PBE+U run on CuSb2VO6 (P21/c) finished: maximum spin magnetic moment on a single atom = 0.000 μB
HSE06 run on In2MnF4 (I4/mmm, No. 139) finished: maximum spin magnetic moment on a single atom = 4.255 μB
PBEsol run on CrN (I4/mmm), -2.4% biaxial strain in the (100) plane finished: maximum spin magnetic moment on a single atom = 1.999 μB, E_strain = 17.11 meV atom⁻¹, direction-averaged in-plane stress σ_ip (positive for tension) = -13.28 GPa [expt.: unstrained CrN (orthorhombic antiferromagnetic, Pnma): ordered moment 2.36 μB (for Cr, neutron diffraction)]
PBE+U run on Eu5CuPb3 (P63/mcm, No. 193) finished: maximum spin magnetic moment on a single atom = 6.760 μB
r2SCAN run on FePb2TaO6 (Fm-3m, No. 225), in the ScPb2TaO6 lattice finished: maximum spin magnetic moment on a single atom = 4.152 μB [expt.: unstrained FePb2TaO6 (alloy, R3m): ordered moment 3.08 μB (for Fe, 10 K, neutron powder diffraction)]
r2SCAN run on Mg3Fe9O16 (C222, No. 21) finished: maximum spin magnetic moment on a single atom = 4.110 μB
PBE+U run on Cs3LuV2O8 (P-3m1) finished: maximum spin magnetic moment on a single atom = 0.000 μB
PBEsol run on CuRh2O4 (Fd-3m, No. 227), -1.5% strain applied along the [110] axis finished: maximum spin magnetic moment on a single atom = 0.224 μB, E_strain = 0.580 meV atom⁻¹ [expt.: CuRh2O4 (I41/amd): ordered moment 0.56 μB (for Cu, reduced by quantum fluctuations, at 4 K, by neutron diffraction, on a powder)]
r2SCAN run on Mg2FeAs2O8 (P21/c, No. 14) finished: maximum spin magnetic moment on a single atom = 3.680 μB
PBE+U run on SrGeCrNbO6 (F-43m, No. 216) finished: maximum spin magnetic moment on a single atom = 2.772 μB
PBEsol run on Sr2CoVO6 (P4/mmm, No. 123), external pressure of 4 GPa (remark: doubtful) finished: maximum spin magnetic moment on a single atom = 1.515 μB
PBE run on Hf3Ni4Ge2Si2 (Immm, No. 71) finished: maximum spin magnetic moment on a single atom = 0.000 μB